Task: estimate the HSE06+D3 result for alpha-HgS (+0.75% shear strain between [0001] and [1-100]) (remark: without LO-TO splitting).
Answer: highest phonon wavenumber at q = 0 (without LO–TO splitting) 359 cm^-1
In the lab, unstrained HgS (P3121) shows a highest zone-centre phonon of 342 cm⁻¹ (Raman and infrared spectroscopy).

Task: estimate the MACE-MPA-0 (machine-learned potential) result for BaSrZnB2O6 (space group Cm) (remark: without LO-TO splitting).
Answer: highest phonon wavenumber at q = 0 (without LO–TO splitting) 1195 cm^-1